Measurements on UCaO4 (R-3m) find a = 3.877 Å (powder X-ray diffraction). Calculations on rhombohedral UCaO₄ with DFT-PBEsol yield a lattice constant a of 3.847 Å and a c-axis length of 17.56 Å.
With DFT-r2SCAN, we obtain for a Nb substitutional on Ti in V₂Ti₂O₇ (C2/m) (site fraction 1/6) a lattice constant a of 6.250 Å, a unit cell dimension b of 8.565 Å, a c-axis length of 5.115 Å, a mean dopant-site bond length (CN = 5) of 1.936 Å and a relative change in mean atomic volume of 2.352 %.
Calculations on ordered In₀.₃₇₅Ga₀.₂₅Al₀.₃₇₅P (Pm) with DFT-HSE06 yield a lattice constant a of 6.890 Å, a unit cell dimension b of 3.981 Å, a c-axis length of 13.23 Å and a lattice angle β of the conventional cell of 100.0 °.
With DFT-r2SCAN, we obtain for a C substitutional on B in LaCoBN (P4/nmm) (site fraction 1/8) a lattice constant a of 3.713 Å, a c-axis length of 7.356 Å, an average distance from the dopant atom to the nearest neighboring atom of 1.423 Å and a relative change in mean atomic volume of -0.679 %.
Calculations on Sc5SiTe5 (C2/m) with DFT-r2SCAN yield a lattice constant a of 12.98 Å, a unit cell dimension b of 5.806 Å, a c-axis length of 8.177 Å, a ρ_calc of 5.068 g cm⁻³, a mean nearest-neighbour distance of 2.812 Å and a lattice angle β of the conventional cell of 108.7 °.
Calculations on SrAl₂S₄ (strontium thioaluminate) (Cccm) with DFT-r2SCAN yield a lattice constant a of 5.936 Å, a unit cell dimension b of 10.55 Å and a c-axis length of 10.59 Å.
With DFT-r2SCAN, we obtain for an In substitutional on Si (site 5 of 7) in 21R-carborundum (x_In = 14.3%) a lattice constant a of 3.116 Å, a c-axis length of 55.24 Å, a mean dopant-site bond length (CN = 4) of 2.174 Å and a relative change in mean atomic volume of 7.030 %.
Calculations on Zn substituting for Pt (site 3 of 4) in Pt9AlSn2 (P4/mmm) (1 in 36) with DFT-r2SCAN yield a lattice constant a of 3.988 Å, a c-axis length of 11.90 Å, a mean dopant-site bond length (CN = 12) of 2.814 Å and a relative change in mean atomic volume of -0.047 %.
Calculations on Nb₅Ir₄Rh (P4/mmm) with DFT-r2SCAN yield a lattice constant a of 2.860 Å and a c-axis length of 19.30 Å.
With DFT-r2SCAN, we obtain for HfPd₂Cu (I4/mmm) a lattice constant a of 3.959 Å, a c-axis length of 7.784 Å, a ρ_calc of 12.38 g cm⁻³, a mean nearest-neighbour distance of 2.776 Å and a minimum nearest-neighbour distance of 2.776 Å.
With DFT-HSE06, we obtain for Sr2Sn3O8 (C2/m) a lattice constant a of 11.91 Å, a unit cell dimension b of 6.420 Å, a c-axis length of 5.397 Å, a ρ_calc of 5.658 g cm⁻³, a mean nearest-neighbour distance of 2.116 Å and a lattice angle β of the conventional cell of 110.4 °.
Calculations on CaSb (R3m) with DFT-r2SCAN yield a lattice constant a of 4.886 Å, a c-axis length of 19.20 Å, a ρ_calc of 4.061 g cm⁻³, a mean nearest-neighbour distance of 3.077 Å and a minimum nearest-neighbour distance of 2.962 Å.